Simulation summary

According to r²SCAN, Li4Ca3Si2N6 in C2/m has a bulk over shear modulus of 1.37, a longitudinal sound speed of 8.57 km/s, a transverse sound speed of 5.21 km/s, a mean sound speed of 5.76 km/s, a Debye temperature of 769 K and a minimum lattice thermal conductivity of 2.1 W/(m K).

According to r²SCAN+rVV10, C19H17Cl2PPd in P-1 has an electrons per atom (filled shells, Pd 4d) of 8.9, a band centre from the valence band top (filled shells, Pd 4d) of -1.71 eV, an electrons per atom (filled shells, C 2p) of 3.1, an electrons per atom (filled shells, P 3p) of 2.8, an electrons per atom (filled shells, H 1s) of 0.7 and a band centre from the valence band top (filled shells, H 1s) of -5.44 eV.

According to r²SCAN, CaLaY2Ru in P4/mmm has an electrons per atom (filled shells, Ru 4d) of 7.5 and a band centre from the Fermi level (filled shells, Ru 4d) of -2.33 eV.

According to r²SCAN, Mg2Ga2Sn in P4/mbm has a quadrupole coupling size (Ga) of 14.6 MHz, a highest NQR line (Ga) of 7.33 MHz, a field gradient Vzz (Sn) of -4.45 ×10²¹ V/m² and a field gradient's asymmetry (Sn) of 0.00.

According to r²SCAN, CsNa2GaF6 in R3 has a field gradient Vzz (Cs) of 12.7 ×10²¹ V/m², a field gradient's asymmetry (Cs) of 0.00, a quadrupole coupling size (Cs) of 1.05 MHz, a highest NQR line (Cs) of 0.225 MHz, a field gradient Vzz (Ga) of -0.177 ×10²¹ V/m² and a field gradient's asymmetry (Ga) of 0.00.

At the HSE level, Tl3BiCl6 in P42/m shows a calculated band gap of 3.52 eV.

At the r²SCAN+rVV10 level, C14H8Mn2MoN12 in P-1 shows an energy above hull of 297 meV/atom, a cohesive energy of 5.27 eV/atom and a density of 1.91 g/cm³.

At the r²SCAN level, Sr3Pt2P4 in C2/m shows an elastic constant (C11) of 135 GPa, an elastic constant (C12) of 46.9 GPa, an elastic constant (C13) of 56.7 GPa, an elastic constant (C22) of 173 GPa, an elastic constant (C23) of 53.7 GPa and an elastic constant (C33) of 151 GPa.

According to r²SCAN, MgCuAu2 in Fm-3m has a nearest neighbours (Cu–Au) of 2.74 Å and a nearest neighbours (Mg–Au) of 2.74 Å.

At the r²SCAN level, PtGeTe in P213 shows a shear modulus of 74.2 GPa, a Young's modulus of 185 GPa, a Poisson ratio of 0.25, a density of 10.5 g/cm³, a hydrostatic bulk modulus of 121 GPa and a universal anisotropy index of 0.22.

According to r²SCAN+rVV10, AlAsSe3 in C2/m has a mean Bader basin volume (Al) of 6.1 Å³, a mean Bader basin volume (As) of 25.2 Å³ and a mean Bader basin volume (Se) of 33.6 Å³.

At the r²SCAN+rVV10 level, NaTl3U2S6 in C2/m shows a volume of 26.2 Å³/atom.

According to r²SCAN, PuCm2O6 in P-3m1 has a sizes of spin moments (with spin-orbit coupling, Pu) of 2.79 μB, a sizes of spin moments (with spin-orbit coupling, Cm) of 5.90 μB and a net spin moment (with spin-orbit coupling) of 15.53 μB per formula unit.

At the r²SCAN+U level, AgCoO3 in P-1 shows an energy above hull of 186 meV/atom and a density of 6.76 g/cm³.

At the r²SCAN shifted to the HSE06 gap level, PbCl2-type calcium difluoride shows an onset of direct absorption at 1 per μm of 10.06 eV, a calculated onset above band gap of 0.04 eV, an onset of direct absorption at 10 per μm of 10.55 eV, a direct absorption at 589 nm of 0.00 per μm and an efficiency of an ideal solar cell 0.5 μm thick by direct absorption of 0.0 %.

According to r²SCAN+U, MgV2O2F6 in P1 has a hole mass (along [1−10]) of 9.0 m_e.

At the r²SCAN level, Ni5Rh4Cu in C2/m shows a resistivity times mean free path along worst axis of 10.5 ×10⁻¹⁶ Ω m² and a spin polarisation of current of 39 %.

At the r²SCAN+U+rVV10 shifted to the HSE06 gap level, Ca3MnCl8 in R-3m shows an onset of direct absorption at 1 per μm of 6.21 eV, a calculated onset above band gap of 0.81 eV, an onset of direct absorption at 10 per μm of 6.87 eV, a direct absorption at 589 nm of 0.00 per μm and an efficiency of an ideal solar cell 0.5 μm thick by direct absorption of 0.0 %.

According to r²SCAN+rVV10, C18H48Ge5 in R3 has an electron density of states mass of 0.91 m_e, an effective density of conduction states at 300 K of 2.2e+19 per cm³, a distance to the next conduction band of 0.57 eV, a hole mass of 13 m_e, a hole density of states mass of 8.8 m_e and an effective density of valence states at 300 K of 6.6e+20 per cm³.

According to r²SCAN+rVV10, Rb2KSbS4 in I-42m has a nearest neighbours (Sb–S) of 2.36 Å, a nearest neighbours (K–S) of 3.12 Å and a nearest neighbours (Rb–S) of 3.26 Å.

At the r²SCAN+rVV10 level, Se2F in P1 shows a mean electron effective mass of 0.61 m_e.

At the r²SCAN level, Ta3Nb4In in P4/mmm shows a nearest neighbours (Ta–Nb) of 2.84 Å and a nearest neighbours (Nb–In) of 2.92 Å.

Measurements on FeVO4 (Cmcm) find a volume of 11.86 Å³/atom (diffraction). According to r²SCAN+U, wolframite-type FeVO4 in P2/c has a volume of 9.9 Å³/atom.

According to r²SCAN+rVV10, SrCa2BiP in P4/mmm has a nearest neighbours (Ca–P) of 2.70 Å, a nearest neighbours (Sr–P) of 2.86 Å and a nearest neighbours (Sr–Bi) of 3.82 Å.